| Crystal | Symmetry | Case | Functional | Atomic volume [Å3/atom] | experimental value |
|---|---|---|---|---|---|
| Y3PdAg2 | No. 123 | at 0.5 GPa | HSE06 | 23.2 | - |
| AuCrS2 | No. 166 | +2% (10-10) biaxial strain | PET-OMat-S (machine-learned potential) | 19.7 | unstrained AuCrS2 (R3m): volume 18.78 Å³/atom (diffraction) |
| rock salt calcium selenide | No. 225 | [111] axis strained uniaxially by +1.5% | PET-OMat-S (machine-learned potential) | 26.8 | - |
| FrMgI3 | P63/mmc | - | OFR2 | 40.0 | - |
| ZrTi3Si4 | Cm | +2% uniaxial strain along [100] | r2SCAN | 15.7 | - |
| HfAu2Al | No. 225 | - | PET-OMAD-S (machine-learned potential) | 17.5 | - |
| B2 cobalt aluminide | No. 221 | +1% (111) biaxial strain | MACE-MPA-0 (machine-learned potential) | 11.8 | - |
| PbSi7 | No. 146 | - | MS-PBEl | 20.0 | - |